First-principles data

PET-OMat-S (machine-learned potential) predicts that rock-salt TlI (-0.5% biaxial strain in the (001) plane) has a volume of 45 Å³ per atom. Measurements on unstrained TlI (Pm-3m) find a volume of 36.99 Å³/atom (diffraction).
PET-OMat-S (machine-learned potential) predicts that HfSiC2 (R3m) has a volume of 13 Å³ per atom.
DFT (r2SCAN) gives VNbC2 (vanadium niobium carbide) (Imma) a volume of 10 Å³ per atom.
DFT (LDA) gives KH3F4 (R-3c) (+1.5% uniaxial strain along [1-100]) (remark: doubtful: it relaxed to a cell whose proportions differ from the given one's by over 8%) a volume of 10 Å³ per atom. In experiments on unstrained KH3F4 (R-3c), the volume is 11.86 Å³/atom (diffraction).
SevenNet-l3i5 (machine-learned potential) gives AgCdN (silver cadmium nitride) (P-6m2) a volume of 19 Å³ per atom.
CHGNet 0.3.0 (machine-learned potential) predicts that LaBiAl2O6 (lanthanum bismuth aluminum oxide) (I-42m) has a volume of 11 Å³ per atom.
DFT (PBE) predicts that PtS (P42/mmc) (-0.75% biaxial strain in the (001) plane) has a volume of 19 Å³ per atom. In the lab, unstrained PtS (P42/mmc) shows a volume of 18.36 Å³/atom (diffraction).
PET-MAD-S 1.6 (machine-learned potential) predicts that CaI2 (calcium iodide) (Pnnm) (+0.8% uniaxial strain along [010]) has a volume of 42 Å³ per atom.
DFT (PBE) predicts that zinc-blende HgSe has a volume of 31 Å³ per atom. As measured, HgSe (F-43m) has a volume of 28.07 Å³/atom (diffraction).
PW91 gives CsCl-type LiAu (Pm-3m) (+2% biaxial strain in the (111) plane) a volume of 16 Å³ per atom.
DFT (PBE) gives SnSi4 (R3m) a volume of 24 Å³ per atom.
MACE-MPA-0+D3(BJ) (machine-learned potential) predicts that ScAl3O6 (R3) has a volume of 9 Å³ per atom.
DFT (PBEsol) predicts that HfMoN2 (P3m1) (-0.8% biaxial strain in the (0001) plane) has a volume of 11 Å³ per atom.
DFT (PBEsol) predicts that Cs4MgAs2Cl12 (R-3m) has a volume of 29 Å³ per atom.
revPBE predicts that Mg4ZnO5 (I4/m) has a volume of 10 Å³ per atom.
DFT (PBE) predicts that half-Heusler NiMnSb (F-43m) has a volume of 18 Å³ per atom. In the lab, NiMnSb (F-43m) shows a volume of 17.29 Å³/atom (diffraction).
PW91 gives B2 CsI a volume of 50 Å³ per atom. Experiment gives it a volume of 47.62 Å³/atom (diffraction).
DFT (PBE) gives intermetallic IrCo3 (Cmc21) a volume of 12 Å³ per atom.
AM05 predicts that WP (tungsten phosphide) (F-43m) (at 10 GPa) has a volume of 18 Å³ per atom. In the lab, WP (Pnma) at ambient pressure shows a volume of 14.39 Å³/atom (diffraction).
DFT (LDA) gives Bi2Te3-type In2Te3 a volume of 29 Å³ per atom. Experimentally, In2Te3 (F-43m) has a volume of 35.18 Å³/atom (diffraction).
optB88-vdW gives orthorhombic SiS2 a volume of 24 Å³ per atom. As measured, it has a volume of 24.96 Å³/atom (diffraction).
DFT (PBEsol) predicts that TiSiO4 (Cmmm) (+4.5% uniaxial strain along [001]) has a volume of 9 Å³ per atom.
DFT (PBEsol) predicts that ZrTaTi2Si4 (zirconium tantalum titanium silicide) (Pmmm) has a volume of 15 Å³ per atom.
PET-OMat-S+D3(BJ) (machine-learned potential) gives Cu2HgSiTe4 (Aem2) a volume of 27 Å³ per atom.
DFT (PBE) gives Ti2NbVSi4 (titanium niobium vanadium silicide) (Pmmm) (-1.5% biaxial strain in the (001) plane) a volume of 14 Å³ per atom.
DFT (PBEsol) predicts that ScYN2 (scandium yttrium nitride) (R-3m) has a volume of 13 Å³ per atom.
DFT (PBE) gives BAlP2 (P-4m2) a volume of 16 Å³ per atom.
MACE-MPA-0 (machine-learned potential) predicts that L12 Pt3Ni (Pm-3m) has a volume of 15 Å³ per atom.
vdW-DF-cx predicts that WSSe (P-6m2) (-1% biaxial strain in the (0001) plane) has a volume of 19 Å³ per atom.
rev-vdW-DF2 predicts that Mo2SSeTe2 (P3m1) has a volume of 22 Å³ per atom.
PBE+U predicts that Cs2RbCo3F9 (cesium rubidium cobalt fluoride) (P63/mmc) has a volume of 16 Å³ per atom.
revPBE gives intermetallic PdPb2Zn (Pmm2) a volume of 25 Å³ per atom.